Calculated properties

With HISS, we obtain for TaW3Mo4 [Pmmm] a volume per atom of 15.7 Å³ per atom.
With PET-OMAD-S+D3(BJ) (machine-learned potential), we obtain for Au<sub>2</sub>MgSiSe<sub>2</sub>Te<sub>2</sub> [#5] a volume per atom of 23.9 Å³ per atom.
With rev-vdW-DF2, we obtain for GeSiC<sub>2</sub> [#187] (+1.5% strain applied along the [1-100] axis) a volume per atom of 15.2 Å³ per atom.
Calculations on La<sub>3</sub>Y<sub>3</sub>Zn<sub>3</sub>AlIn<sub>2</sub> [#44] with DFT-HSE06 yield a volume per atom of 26.6 Å³ per atom.
With DFT-PBEsol, we obtain for AlGa<sub>2</sub>B<sub>2</sub>P<sub>5</sub> [#44] a volume per atom of 16.3 Å³ per atom.
In the lab, unstrained TaNO (P21/c) shows a volume of 10.76 Å³/atom (diffraction). Calculations on TaNO [I41md] (-3% biaxial strain in the (001) plane) with MS0 yield a volume per atom of 12.9 Å³ per atom.
With DFT-PBEsol, we obtain for La<sub>3</sub>Tl<sub>2</sub>Al [#12] (remark: doubtful: it relaxed to a cell whose proportions differ from the given one's by over 8%) a volume per atom of 29.0 Å³ per atom.
Calculations on Cu<sub>2</sub>AuAsSe<sub>4</sub> [#121] with DFT (LDA) yield a volume per atom of 22.4 Å³ per atom.
With PET-OMat-S (machine-learned potential), we obtain for CaCoMnGe<sub>2</sub> [#119] ((001)-plane biaxial strain: +1%) a volume per atom of 17.2 Å³ per atom.
With DFT-PBEsol, we obtain for K2Na2OSe [P4mm] (+1.6% biaxial strain in the (100) plane) a volume per atom of 22.8 Å³ per atom.
With r2SCAN+D3(BJ), we obtain for VO<sub>4</sub> [#15] a volume per atom of 11.5 Å³ per atom.
Measurements on Ca3SnO (Pm-3m) find a volume of 22.59 Å³/atom (diffraction). Calculations on antiperovskite Ca3SnO [Pm-3m] with r2SCAN+rVV10 yield a volume per atom of 22.3 Å³ per atom.